Experiment gives GaN (P63mc) a band gap of 3.5 eV (hexagonal, 0 K). LAK gives wurtzite GaN (P63mc) a computed maximum gap around the Fermi energy of 2.496 eV and a computed energy separation between the highest filled and lowest empty states of 2.496 eV.
Experimentally, undoped MgSiO3 (enstatite, Pbca) has a band gap of 8.8 eV (300 K, normal-incidence specular reflectance). DD-PBE0 predicts that Br_O in magnesium metasilicate ilmenite (with 2.38% bromine) has a computed maximum gap around the Fermi energy of 4.422 eV, a computed energy separation between the highest filled and lowest empty states of 3.729 eV, a cell spin magnetic moment of 1 Bohr magnetons and a maximum spin magnetic moment on a single atom of 0.305 Bohr magnetons.
r²SCAN gives Ca_Na (site 1 of 2) in Na2SrSnCl6 (No. 146) (substituted fraction x = 1/8) a computed maximum gap around the Fermi energy of 3.430 eV and a computed energy separation between the highest filled and lowest empty states of 0.000 eV.
HSEsol gives Y2BiSbO8 (No. 65) (remark: doubtful) a computed maximum gap around the Fermi energy of 1.783 eV.
GGA-PBEsol gives Bi_Sb in RbKNaSb (No. 164) (substituted fraction x = 1/8) a computed maximum gap around the Fermi energy of 0.323 eV and a computed energy separation between the highest filled and lowest empty states of 0.323 eV.
HSE gives neutral V_Se in MgCd2ZnSe4 (No. 111) (periodic cell with 32 atoms) a computed maximum gap around the Fermi energy of 2.322 eV and a computed energy separation between the highest filled and lowest empty states of 2.322 eV.
In the lab, undoped Ba2La2ZnW2O12 (R-3) shows a band gap of 3.75 eV (powder, diffuse reflectance). HSEsol predicts that neutral W_i in Ba2La2ZnW2O12 (No. 148) (periodic cell with 38 atoms) has a computed maximum gap around the Fermi energy of 1.601 eV, a computed energy separation between the highest filled and lowest empty states of 0.512 eV, a cell spin magnetic moment of 2 Bohr magnetons and a maximum spin magnetic moment on a single atom of 1.147 Bohr magnetons.
HSE12 predicts that Pb_Ag (8-fold site) in Rb2Ag4S3 (No. 12) (with 12.5% lead) has a computed maximum gap around the Fermi energy of 0.805 eV and a computed energy separation between the highest filled and lowest empty states of 0.000 eV.
HSE06+D3(BJ) predicts that neutral V_In (site 4 of 7) in In7GaSe6S2 (No. 6) (periodic cell with 32 atoms) has a computed maximum gap around the Fermi energy of 1.388 eV and a computed energy separation between the highest filled and lowest empty states of 0.000 eV.
Experiment gives Gd2O3 (C2/m) an optical gap of 5.1 eV (roughly, at an unstated temperature, by electron energy-loss spectroscopy, on a thinned polycrystal). PBE0 gives B-type gadolinium oxide a computed maximum gap around the Fermi energy of 5.849 eV, a computed energy separation between the highest filled and lowest empty states of 5.849 eV and a maximum spin magnetic moment on a single atom of 6.926 Bohr magnetons.
Measurements on undoped Cd2ZnSe3 (alloy, P63mc) find a band gap of 1.99 eV (295 K, photoluminescence). PBEsol+D3 predicts that Cu_Cd in Cd2ZnSe3 (No. 44) (substituted fraction x = 1/10) has a computed maximum gap around the Fermi energy of 0.635 eV and a computed energy separation between the highest filled and lowest empty states of 0.000 eV.
optB86b-vdW predicts that Ta substituting for Ba in BaNiO3 (P63mc) (1 in 6) has a computed maximum gap around the Fermi energy of 0.351 eV and a computed energy separation between the highest filled and lowest empty states of 0.351 eV.
GW (G₀W₀@r2SCAN) gives neutral Ar_i in RbNaPtF6 (No. 149) (periodic cell with 27 atoms) a computed maximum gap around the Fermi energy of 7.459 eV and a computed energy separation between the highest filled and lowest empty states of 7.459 eV.
Measurements on AgCNS (C2/c) find a band gap of 3.4 eV (powder, nanostructure, diffuse reflectance). optB88-vdW gives W substituting for Ag in orthorhombic AgCNS (Pnnm) (1 in 8) a computed maximum gap around the Fermi energy of 1.204 eV.
r2SCANh gives neutral V_Ga (site 2 of 8) in ordered GaSe0.375S0.625 (No. 1) (periodic cell with 32 atoms) (remark: doubtful) a computed maximum gap around the Fermi energy of 1.112 eV, a cell spin magnetic moment of 0.500 Bohr magnetons and a maximum spin magnetic moment on a single atom of 0.111 Bohr magnetons.
HISS gives Pb substituting for Li in LiScTi2O6 (Pmc21) (1 in 4) a computed maximum gap around the Fermi energy of 3.029 eV and a computed energy separation between the highest filled and lowest empty states of 0.000 eV.
DSH predicts that neutral Sn_i in YInSnBr6 (No. 149) (periodic cell with 27 atoms) has a computed maximum gap around the Fermi energy of 2.951 eV and a computed energy separation between the highest filled and lowest empty states of 2.951 eV.
Measurements on undoped BiO2 (C2/c) find an optical gap of 2.0 eV (at an unstated temperature). DD-PBE0 predicts that Re substituting for Bi (6-fold site) in BiO2 (P-1) (1 in 12) (remark: doubtful) has a computed maximum gap around the Fermi energy of 1.147 eV.
BLYP gives Cd3In2GeO8 (No. 1) a computed maximum gap around the Fermi energy of 0.472 eV and a computed energy separation between the highest filled and lowest empty states of 0.472 eV.
Measurements on undoped MoO3 (α, orthorhombic, Pnma) find an optical gap of 3.1 eV (powder, 298 K, approximate, UV-Vis diffuse reflectance). rVV10 gives Zr_Mo in alpha-molybdenum trioxide (with 12.5% zirconium) a computed maximum gap around the Fermi energy of 0.821 eV and a computed energy separation between the highest filled and lowest empty states of 0.333 eV.
AM05 predicts that neutral S_Se (site 5 of 5) in Be2Zn4SSe5 (No. 156) (periodic cell with 48 atoms) has a computed maximum gap around the Fermi energy of 1.705 eV and a computed energy separation between the highest filled and lowest empty states of 1.705 eV.
MS-PBEl predicts that HfTiGe2O8 (No. 6) has a computed maximum gap around the Fermi energy of 2.287 eV and a computed energy separation between the highest filled and lowest empty states of 2.287 eV.
HISS gives CrZnSF5 (No. 1) a computed maximum gap around the Fermi energy of 3.538 eV, a computed energy separation between the highest filled and lowest empty states of 3.538 eV and a maximum spin magnetic moment on a single atom of 2.581 Bohr magnetons.
HSE gives neutral Se_Te (site 3 of 6) in Mo4SSeTe6 (No. 8) (periodic cell with 24 atoms) a computed maximum gap around the Fermi energy of 0.695 eV and a computed energy separation between the highest filled and lowest empty states of 0.695 eV.